{"compound": "ZnThO3", "space_group": "Pnma", "method": "r2SCAN", "bulk modulus B [GPa]": 162}
{"compound": "VMn4B3", "space_group": "I4/mcm", "method": "r2SCAN", "ΔE_f [eV/atom]": -0.4}
{"compound": "CuPtMo2S6", "space_group": "C2221", "method": "r2SCAN+rVV10", "remark": "the magnetic order is undecided", "maximum magnetic moment on an individual atom [μ_B]": 0.34, "μ_0M_s [T]": 0.03, "magnitude of the spin polarization at the Fermi level [%]": 36, "E(lowest non-FM order) − E(FM) [meV per magnetic atom]": 1}
{"compound": "GeMo2N4", "space_group": "Pnnm", "method": "r2SCAN", "magnetic moment [μB per atom]": 0.0}
{"compound": "Fe2O3·2H2O", "space_group": "C2", "method": "r2SCAN+U+rVV10", "mass per unit volume [g/cm³]": 2.80, "formation energy with respect to competing phases [meV per atom]": 128}
{"compound": "LaNb3O12Sr3", "space_group": "R3", "method": "r2SCANh", "remark": "the crystal is unstable", "energy released on reacting with solid Si [eV per Si atom]": 1.84}
{"compound": "Cr2S5Sn2", "space_group": "Pnma", "method": "r2SCAN+rVV10", "ΔE_f [eV/atom]": -0.8}
{"compound": "InSi", "space_group": "Cccm", "method": "PBEsol", "volume per atom [Å³ per atom]": 23}
{"compound": "FeRuSi", "space_group": "Pnma", "system": "double counting: fixed, bands: pbesol, kelvin: 600", "method": "PBEsol+DMFT at 600 K with a fixed double counting", "magnetic-ion character at the poorer band edge in DMFT, set to 0 if gapless or if a wide band determines the gap [%]": 0.00}
{"compound": "CMn2", "space_group": "Pnnm", "method": "r2SCAN+rVV10", "magnetic moment [μB per atom]": 1.7}
{"compound": "IrMnRh (102)", "space_group": "P4/mmm", "method": "r2SCAN", "surface energy σ [J/m2]": 2.7}
{"compound": "CdI2-type titanium ditelluride", "method": "HSE06", "calculated energy band gap [eV]": 0.0, "experimental value": "band gap = 0 eV (metallic, no gap)"}
{"compound": "GeHgSb2", "space_group": "I-42d", "method": "the RPA on formation and cohesion (on r2SCAN's orbitals)", "random-phase-approximation (RPA) formation energy [eV/atom]": 0.12, "cohesive energy E_coh from ACFDT-RPA [eV/atom]": 2.32}
{"compound": "Bi3GaSe6", "space_group": "P21/m", "method": "r2SCAN+rVV10", "mass per unit volume [g/cm³]": 6.75, "formation energy with respect to competing phases [meV per atom]": 64, "cohesive energy E_c [eV/atom]": 3.13}
{"compound": "TiSnSi", "space_group": "P-3m1", "method": "r2SCAN", "volume per atom [Å³ per atom]": 20}
{"compound": "CuNiSc2 (001)", "space_group": "P21/m", "system": "spin-restricted", "method": "r2SCAN", "E_vac − E_F [eV]": 3.4}
{"compound": "Cu2Ge2O5", "space_group": "P2/m", "method": "r2SCAN", "ΔE_f [eV/atom]": -1.3}
{"compound": "CCl3Cs4NO (213)", "space_group": "I4mm", "method": "r2SCAN", "surface energy σ [J/m2]": 0.1}
{"compound": "Al2NbO5", "space_group": "Pnnm", "method": "r2SCAN", "magnetic moment [μB per atom]": 0.0}
{"compound": "BiS5Sb2", "space_group": "C2/m", "method": "HSE06+D3", "calculated direct gap E_g^dir [eV]": 1.46, "mass per unit volume [g/cm³]": 5.47}
{"compound": "Mg3Mn2N4", "space_group": "C2/c", "method": "r2SCAN", "ΔE_f [eV/atom]": -0.6}
{"compound": "Ga3Al10O17", "space_group": "Cmcm", "method": "r2SCAN", "mass per unit volume [g/cm³]": 3.96, "formation energy with respect to competing phases [meV per atom]": 108, "cohesive energy E_c [eV/atom]": 5.97, "total density of states (TDOS) at E_F [per eV per atom]": 0.02}
{"compound": "Gd2MgO4", "space_group": "P63/mmc", "method": "r2SCAN", "ΔE_f [eV/atom]": -3.4}
{"compound": "FeK3Mo2O9", "space_group": "Cmcm", "method": "r2SCAN", "volume per atom [Å³ per atom]": 18}
{"compound": "Ni2Pd11Sb2", "space_group": "C2/m", "system": "(001) surface", "method": "r2SCAN", "surface energy σ [J/m2]": 1.3}
{"compound": "LiFeSe2", "space_group": "Cm", "method": "r2SCAN+rVV10", "shear modulus μ [GPa]": 12, "modulus of elasticity [GPa]": 32}
{"compound": "CaFeMgTe3", "space_group": "Pmc21", "method": "r2SCAN", "calculated energy band gap [eV]": 0.5}
{"compound": "CoRhSi", "space_group": "Cmcm", "method": "r2SCAN", "maximum magnetic moment on an individual atom [μ_B]": 1.54, "μ_0M_s [T]": 0.00, "magnitude of the spin polarization at the Fermi level [%]": 0.00, "E(lowest non-FM order) − E(FM) [meV per magnetic atom]": -67.9}
{"compound": "Cu3O3Sc", "space_group": "C2221", "method": "r2SCAN", "calculated energy band gap [eV]": 0.5}
{"compound": "palladium phosphide sulfide", "space_group": "Pbcn", "method": "a photovoltaic cell's simulation (drift-diffusion, with HSE06's gap and AMSET on r2SCAN's bands)", "PCE under the lamp [%]": 13.1, "FF under lamp light [%]": 76, "I_sc per watt of incident lamp light [mA/W]": 237, "open-circuit voltage under lamp illumination [V]": 0.72}
{"compound": "O6TcTi2", "space_group": "P-421m", "method": "r2SCAN+U", "magnetic moment [μB per atom]": 0.0}
{"compound": "Mn13O16(PO4)2", "space_group": "I-4c2", "method": "r2SCAN+U", "volume per atom [Å³ per atom]": 11}